Computed values

- TiFePt3Ni3 intermetallic (space group P-4m2): MACE-MPA-0 (machine-learned potential) elastic tensor component C44 118.8 GPa, Poisson's ratio ν_H in the Hill approximation 0.307, longitudinal wave velocity of the polycrystalline aggregate 5.138 km/s, isotropic aggregate V_S 2.710 km/s, θ_D from elastic constants 379.3 K
- ordered GeS0.5Se0.5 (space group R-3m), at 0.5 GPa: PET-OMat-S (machine-learned potential) frequency of the lowest Γ-point optical mode (negative values denote imaginary frequencies) -113.9 cm⁻¹
- BaPSe3 (space group P21/c), uniaxial ε_[001] = +1.6%, ε_⊥ = 0: PBEsol calculated band gap 2.09 eV
- Zn3PbSe2Te2 (space group Cm), under biaxial strain of -2.4% in the (010) plane: LAK calculated band gap 1.43 eV
- lanthanum gold antimonide La2Au3Sb (space group Pmm2), under biaxial strain of +1% in the (001) plane: PBE largest Sb–ligand distance in the first coordination shell 2.774 angstrom, strain perpendicular to the (001) plane -0.900 %
- K4AsI (space group I4/mmm): LDA average volume per atom 39.6 Å³ per atom
- hafnium manganese germanide Hf6Mn16Ge7 (space group Fm-3m): PBE maximum local spin moment 2.400 μB
- tantalum vanadium nitride TaVN2 (space group P-6m2), at 6 GPa: LDA electronic density of states near the Fermi level (within about 0.2 eV) 0.111 states/eV per atom
- GeSi6 (space group R3m), under biaxial strain of +2% in the (0001) plane: GFN1-xTB (tight binding) average electron effective mass 0.37 m₀
- silver copper oxide AgCu3O2 (space group R-3m): vdW-DF-cx directional harmonic mean hole mass ⟨1/m_h*⟩⁻¹ 0.538 m₀, elastic tensor component C11 112.6 GPa, elastic tensor component C12 82.47 GPa, elastic tensor component C13 94.24 GPa, elastic tensor component C33 121.2 GPa
- OsSbS (space group P21/c), +4.5% uniaxial strain along [100], other dimensions held: SevenNet-l3i5 (machine-learned potential) E(ε) − E(0) 20.27 meV/atom, uniaxial stress (tension positive) 7.331 GPa
- Co (space group Im-3m): LDA electronic density of states near the Fermi level (within about 0.2 eV) 1.470 states/eV per atom, mean magnitude of the group velocity on the Fermi surface 3.206 10⁵ m/s, spin polarisation in the vicinity of the Fermi level -80.57 %, maximum local spin moment 1.714 μB [measured: Co (Im-3m): ordered moment = 1.7 μB (film, for Co)]
- wurtzite GaAs (space group P63mc): HSE06 calculated minimum direct band gap 0.933 eV [measured: GaAs (zincblende, F-43m): band gap = 1.42 eV (300 K, spectroscopic ellipsometry)]
- NbCrAl (space group Amm2): PBE heat of formation -0.19 eV/atom
- CoAgCu intermetallic (space group P3m1), (0001) plane strained biaxially by -4.5%, remaining dimensions unchanged: PBE total magnetic moment per atom 0.00 μB per atom
- 3R-MoSSe (space group R3m), under biaxial strain of -2% in the (0001) plane: PBE+D3(BJ) frequency of the lowest Γ-point optical mode (negative values denote imaginary frequencies) 208.2 cm⁻¹